Simulation summary

At the LDA level, orthorhombic Cd2HgMgS4 (space group Pmm2, no. 25) shows a theoretical Eg (direct) of 0.923 eV.

According to HSEsol, In6P3As2Sb (space group Pmm2) has a theoretical Eg (direct) of 0.628 eV and a hole conductivity effective mass (directional harmonic mean) of 0.120 m₀.

At the r²SCAN level, cubic MgTe (space group Fm-3m, no. 225) shows a theoretical Eg (direct) of 2.830 eV. Measurements on MgTe (F-43m) find a band gap of 3.6 eV.

According to mTASK, trigonal CdTiSeO6 (space group P312, no. 149) has a theoretical Eg (direct) of 3.509 eV.

At the LDA level, monoclinic CaOBr (space group C2/m, no. 12) shows a theoretical Eg (direct) of 3.291 eV.

At the HSE06 level, Al2Te3 (space group Imm2) shows a theoretical Eg (direct) of 1.804 eV. As measured, Al2Te3 (hexagonal, P63mc) has a band gap of 2.2 eV.

At the PBEsol+D3(BJ) level, orthorhombic ordered AlP0.8As0.2 (space group Imm2, no. 44) shows a theoretical Eg (direct) of 1.237 eV.

According to r²SCANh, tetragonal MgHgGe2As4 (space group I-4, no. 82) (-1.2% uniaxial deformation along [001]) has a theoretical Eg (direct) of 0.788 eV, a ΔE vs. the undeformed cell of 0.541 meV atom⁻¹ and a σ (uniaxial, tension positive) of -0.576 GPa.

According to HSE06, orthorhombic HfO2 (space group Pca21, no. 29) has a theoretical Eg (direct) of 6.351 eV. When HfO2 (phase not stated) is measured, the smallest direct gap is 5.9 eV.

At the PBEsol level, rhombohedral LaLuO3 (space group R-3, no. 148) shows a theoretical Eg (direct) of 4.131 eV. In experiments on LaLuO3 (perovskite, Pnma), the optical gap is 5.6 eV.

At the SCAN+rVV10 level, ScBiO4 (space group P2/c) shows a theoretical Eg (direct) of 1.498 eV.

At the N12 level, hexagonal ThTlInF6 (space group P-6, no. 174) ((0001) biaxial strain, ε = +3%) shows a theoretical Eg (direct) of 2.907 eV.

At the HSE06 level, orthorhombic BaHgSe2 (space group Amm2, no. 38) (+1% uniaxial deformation along [100]) shows a theoretical Eg (direct) of 2.039 eV. Experimentally, unstrained BaHgSe2 (Pmc21) has a band gap of 1.56 eV (optical diffuse reflectance spectroscopy).

According to PBEsol, monoclinic ordered Mg0.75Zn0.25O (space group C2/m, no. 12) ((100) biaxial strain, ε = -0.75%) has a theoretical Eg (direct) of 3.688 eV.

At the PBEsol level, trigonal MgZn7S4Se4 (space group P3m1, no. 156) shows a theoretical Eg (direct) of 1.407 eV.

According to PBEsol, Sr6SiGeO2 (space group Imm2) (at 1.5 GPa) (remark: doubtful: the gap is so narrow that the bands may be crossed or inverted) has a theoretical Eg (direct) of 0.026 eV.

At the TM level, B1 InN (-0.5% uniaxial deformation along [111]) (remark: doubtful: the gap is so narrow that the bands may be crossed or inverted) shows a theoretical Eg (direct) of 0.783 eV. When unstrained InN (wurtzite, P63mc) is measured, the band gap is 0.69 eV (0 K).

At the HSE06 level, cubic Ba6GeO8 (space group Fm-3m, no. 225) shows a theoretical Eg (direct) of 2.169 eV.

At the r²SCAN+rVV10 level, cubic spinel Zn2GeO4 (space group Fd-3m) shows a theoretical Eg (direct) of 2.217 eV. In the lab, Zn2GeO4 (R-3) shows a band gap of 4.68 eV.

At the r²SCAN level, monoclinic Lu2Zr2O7 (space group C2/m, no. 12) shows a theoretical Eg (direct) of 4.821 eV.

According to HSE06, α-PbO2-type SnO2 (space group Pbcn, no. 60) ((001) biaxial strain, ε = +0.8%) has a theoretical Eg (direct) of 3.042 eV. As measured, SnO2 (Pbcn) has a band gap of 3.74 eV (film, optical transmission).

According to r²SCAN, trigonal Ga2AlP3 (space group P3m1, no. 156) ((0001) biaxial strain, ε = -1%) has a theoretical Eg (direct) of 2.514 eV.

According to TASK, wurtzite AlAs (-3.6% [0001] uniaxial strain, lateral dimensions fixed) has a theoretical Eg (direct) of 2.811 eV. Experimentally, unstrained AlAs (zincblende, F-43m) has a smallest direct gap of 3.14 eV (300 K, transmission).

According to HSE06, rocksalt CdS ((110) biaxial strain, ε = +1%) has a theoretical Eg (direct) of 2.627 eV, a ΔE vs. the undeformed cell of 1.730 meV atom⁻¹ and an average in-plane normal stress (+ tensile, − compressive) of 1.356 GPa. When unstrained CdS (P63mc) is measured, the band gap is 2.4 eV (bulk).